First-principles data

| compound | symmetry | case | measured | functional | result |
|---|---|---|---|---|---|
| cubic ZrO2 | Fm-3m | - | ZrO2 (monoclinic, P21/c): smallest direct gap = 5.3 eV (electron energy loss spectroscopy) | GW (G₀W₀@PBE) | calculated E_g^dir 5.120 eV |
| NbMo2 | Fmmm, orthorhombic | - | - | AM05 | volume per atom 16.0 Å^3/atom |
| ZnTe | F-43m | +3% biaxial strain in the (001) plane | unstrained ZnTe (cubic, F-43m): band gap = 2.26 eV (300 K) | r2SCAN | calculated VBM–CBM gap 1.50 eV |
| Si2GeO6 | C2, monoclinic | uniaxial [010] strain of -1% | - | rigid-ion Morse (force field) | volume per atom 13.6 Å^3/atom |